First-principles data

SiGe (space group Pmma), at 6 GPa
functional: GGA-PBE
lowest ω_opt(Γ) (< 0 if imaginary): 87.02 cm⁻¹

AgInI2 (silver indium iodide), freestanding sheet
functional: GGA-PBE
electron affinity: 3.4 eV

intermetallic Co3Fe (space group Pm-3m, #221)
functional: GGA-PBEsol
magnetic moment per atom: 1.8 μB/atom

HfVO4 (space group P-4m2)
functional: TPSS
magnetic moment per atom: 0.2 μB/atom

ordered PbHf0.5Zr0.5O3 (space group P4mm, #99)
functional: LAK
calculated band-gap energy: 2.8 eV

SnGeS2Te2 (space group Pm), at 3 GPa
functional: PBE+D3(BJ)
cell volume per atom: 23 Å^3/atom

D022 NbGa3
functional: GGA-PBEsol
density of states within about 0.2 eV of the Fermi energy: 0.160 states/eV per atom
mean Fermi speed: 3.503 10⁵ m/s

TiFe6Ge6 (space group P6/mmm)
functional: GGA-PBE
crystallographic density D_x: 7.712 g/cm³
mean nearest-neighbour distance: 2.517 Å
unit-cell parameter a: 5.024 Å
unit-cell edge length c: 8.066 Å
mean Ti-site bond distance (CN = 20): 3.070 Å
experimental value: a = 4.998, c = 7.987 Å (2 K, powder neutron diffraction)